[DFT-r2SCAN] rhombohedral Al1 Lu3 O6(213̄4) slab (space group R3̄): specific surface energy = 1.49 J m⁻²
[r2SCAN+rVV10] orthorhombic La1 N4 Th3(201) slab (space group Cmmm): electron work function = 2.42 eV
[DFT-r2SCAN] orthorhombic Be1 H2 O2 (space group P2₁2₁2₁): magnetization M = 0.00 μB/atom
[DFT-HSE06] gamma-Li₂BeSiO₄: calculated minimum vertical gap between the valence and conduction bands = 7.69 eV
[DFT-r2SCAN] rhombohedral C3 Nb2 Ti2 (space group R3̄m): average volume per atom = 11.8 Å^3/atom
[diffusion Monte Carlo on cohesion (with LDA's fixed nodes)] BaSiO3 (space group P212121): cohesive energy E_coh from diffusion quantum Monte Carlo = 6.23 eV atom⁻¹
[r2SCAN+rVV10] lautite (CuAsS) (space group Pnma): average volume per atom = 19.0 Å^3/atom [experimental value: volume 19.37 Å³/atom (diffraction)]
[AFQMC on the volume (with the RPA's size correction and r2SCAN's curve)] chalcopyrite CuBSe₂ (space group I4̄2d): B_AFQMC = 101.9 GPa, V_AFQMC = 16.76 Å^3/atom